Within r2SCAN, BiTaO4 (space group C2/c, #15) is found to have a volume per atom of 13.2 Å^3/atom. As measured, BiTaO4 (Pnna) has a volume of 13.72 Å³/atom (diffraction).
BeB2S4 (space group Pna21, #33) was studied in r2SCAN, where its volume per atom equals 14.1 Å^3/atom.
RbNaNb2O6 (space group R3m) was studied in r2SCAN+rVV10, where its volume per atom equals 12.9 Å^3/atom.
Within PBEsol, Cs3NbO4 (space group I-43m, #217) is found to have a volume per atom of 24.7 Å^3/atom.
Within r2SCAN+D4, GeAs2Te4 (space group R-3m) is found to have a volume per atom of 27.6 Å^3/atom.
Within r2SCAN, CeCo2B2C (space group I4/mmm, #139) is found to have a volume per atom of 10.8 Å^3/atom.
Within r2SCAN, AgSbSe2 (space group C2/c) is found to have a volume per atom of 26.7 Å^3/atom.
Within r2SCAN, RbTlWO4 (space group C2/c) is found to have a volume per atom of 20.3 Å^3/atom.
Th3Si2 (space group P4/mbm, #127) was studied in r2SCAN, where its volume per atom equals 25.7 Å^3/atom. As measured, it has a volume of 25.50 Å³/atom (diffraction).
Within r2SCAN, Ca5Al2Sb6 (space group Pbam, #55) is found to have a volume per atom of 29.4 Å^3/atom.
Ba2ZrTiO6 (space group Fm-3m) was studied in HSE06, where its volume per atom equals 13.6 Å^3/atom.
Sc3CoAl3Ge2 (space group P-62m, #189) was studied in r2SCAN, where its volume per atom equals 16.8 Å^3/atom.
Within r2SCAN+U+rVV10, CsMnCrBr6 (space group R3) is found to have a volume per atom of 30.6 Å^3/atom.
Within r2SCAN, MgZrRh2 (space group Fm-3m, #225) is found to have a volume per atom of 16.1 Å^3/atom.
Er3Th (space group Pm-3m, #221) was studied in r2SCAN, where its volume per atom equals 31.1 Å^3/atom.
Li2AlSi (space group F-43m, #216) was studied in r2SCAN, where its volume per atom equals 14.9 Å^3/atom.
TcRh2 (space group P-3m1, #164) was studied in r2SCAN, where its volume per atom equals 13.9 Å^3/atom.
CaPb (space group P4/mmm, #123) was studied in r2SCAN+rVV10, where its volume per atom equals 28.9 Å^3/atom.
Within r2SCAN+D4, HgF·H2O (space group Cmmm, #65) is found to have a volume per atom of 13.2 Å^3/atom.
In3AsSe3 (space group R3m) was studied in r2SCAN, where its volume per atom equals 29.2 Å^3/atom.
Within r2SCAN+rVV10, CsHfOF3 (space group Pmmm, #47) is found to have a volume per atom of 18.4 Å^3/atom.
Within r2SCAN, Li2Pd5Pb (space group P4/mmm, #123) is found to have a volume per atom of 14.9 Å^3/atom.
FrMgF3 (space group Pm-3m, #221) was studied in HSE06, where its volume per atom equals 15.6 Å^3/atom.
Within r2SCAN, Cu2MoTe4 (space group I-42m) is found to have a volume per atom of 29.0 Å^3/atom.
BaMn2Sb2 (space group P-3m1, #164) was studied in r2SCAN, where its volume per atom equals 30.4 Å^3/atom.
KSbTe (space group P4/nmm) was studied in r2SCAN+rVV10, where its volume per atom equals 35.6 Å^3/atom.
Within r2SCAN, CuZnSb (space group F-43m, #216) is found to have a volume per atom of 20.0 Å^3/atom.
NaInS2 (space group Pmc21, #26) was studied in HSE06+D3, where its volume per atom equals 25.6 Å^3/atom. As measured, NaInS2 (R-3m) has a volume of 20.76 Å³/atom (diffraction).
BaCu4Se3 (space group Cmcm, #63) was studied in r2SCAN, where its volume per atom equals 20.2 Å^3/atom.
Li5NCl2 (space group R-3m) was studied in r2SCAN+D4, where its volume per atom equals 13.4 Å^3/atom.
LiIn (space group Fd-3m) was studied in r2SCAN, where its volume per atom equals 19.9 Å^3/atom. When it is measured, the volume is 19.53 Å³/atom (diffraction).
SnBrF (space group Pnma) was studied in r2SCAN+rVV10, where its volume per atom equals 23.0 Å^3/atom.